According to PBEsol, L10 NiFe (P4/mmm) has a longitudinal sound velocity vl (polycrystalline) of 6.213 km s⁻¹, a transverse acoustic velocity vT in polycrystalline form of 3.405 km s⁻¹ and a Debye temperature from elastic constants of 511.6 K. In the lab, NiFe (alloy, Fm-3m) shows a Debye temperature of 419 K (from elastic constants, from low-temperature single-crystal elastic constants).
According to MACE-MPA-0 (machine-learned potential), gallium(III) arsenide (GaAs) (Fm-3m) (on the lattice of InAs) has a longitudinal sound velocity vl (polycrystalline) of 2.869 km s⁻¹, a transverse acoustic velocity vT in polycrystalline form of 1.741 km s⁻¹ and a Debye temperature from elastic constants of 200.2 K. Measurements on unstrained GaAs (F-43m) find a longitudinal speed of sound of 5.2 km/s (293 K) and a transverse speed of sound of 3.35 km/s (single crystal, 300 K, piezoelectrically active shear mode). Measurements on unstrained GaAs (zincblende, F-43m) find a Debye temperature of 344 K (300 K).
At the PET-OMat-S (machine-learned potential) level, Al2Hf (Fd-3m) shows a longitudinal sound velocity vl (polycrystalline) of 5.588 km s⁻¹, a transverse acoustic velocity vT in polycrystalline form of 3.370 km s⁻¹ and a Debye temperature from elastic constants of 428.6 K.
At the PET-OMAD-S (machine-learned potential) level, cubic sodium tetraselenoantimonate shows a longitudinal sound velocity vl (polycrystalline) of 2.699 km s⁻¹, a transverse acoustic velocity vT in polycrystalline form of 1.295 km s⁻¹ and a Debye temperature from elastic constants of 147.5 K.
At the PET-OMAD-S (machine-learned potential) level, CaSi2 (P4132) shows a longitudinal sound velocity vl (polycrystalline) of 5.715 km s⁻¹, a transverse acoustic velocity vT in polycrystalline form of 2.303 km s⁻¹ and a Debye temperature from elastic constants of 281.1 K.
At the CHGNet 0.3.0 (machine-learned potential) level, rock-salt YSb (Fm-3m) (on the lattice of YBi) shows a longitudinal sound velocity vl (polycrystalline) of 2.949 km s⁻¹, a transverse acoustic velocity vT in polycrystalline form of 1.365 km s⁻¹ and a Debye temperature from elastic constants of 144.2 K.
According to MACE-MPA-0 (machine-learned potential), BaSrHf2O6 (Fm-3m) has a longitudinal sound velocity vl (polycrystalline) of 6.158 km s⁻¹, a transverse acoustic velocity vT in polycrystalline form of 3.569 km s⁻¹ and a Debye temperature from elastic constants of 483.2 K.
According to PET-OMAD-S (machine-learned potential), fluorite-type CuAl2 (Fm-3m) has a longitudinal sound velocity vl (polycrystalline) of 6.406 km s⁻¹, a transverse acoustic velocity vT in polycrystalline form of 3.592 km s⁻¹ and a Debye temperature from elastic constants of 475.6 K. Measurements on CuAl2 (I4/mcm) find a Debye temperature of 402 K (single crystal, from elastic constants, pulse-echo-overlap elastic constants at 4.2 K).
At the PET-OMat-S (machine-learned potential) level, beta′-AgMg shows a longitudinal sound velocity vl (polycrystalline) of 4.105 km s⁻¹, a transverse acoustic velocity vT in polycrystalline form of 2.182 km s⁻¹ and a Debye temperature from elastic constants of 274.3 K.
At the PBEsol level, Ga7BN8 (Pm) shows a longitudinal sound velocity vl (polycrystalline) of 7.775 km s⁻¹, a transverse acoustic velocity vT in polycrystalline form of 4.466 km s⁻¹ and a Debye temperature from elastic constants of 673.5 K.
At the PBEsol level, AlGaInAs3 (Cm) shows a longitudinal sound velocity vl (polycrystalline) of 4.772 km s⁻¹, a transverse acoustic velocity vT in polycrystalline form of 2.680 km s⁻¹ and a Debye temperature from elastic constants of 306.1 K.
At the LDA level, ordered Ga0.5Al0.5P0.75Sb0.25 (Pm) shows a longitudinal sound velocity vl (polycrystalline) of 6.005 km s⁻¹, a transverse acoustic velocity vT in polycrystalline form of 3.448 km s⁻¹ and a Debye temperature from elastic constants of 409.0 K.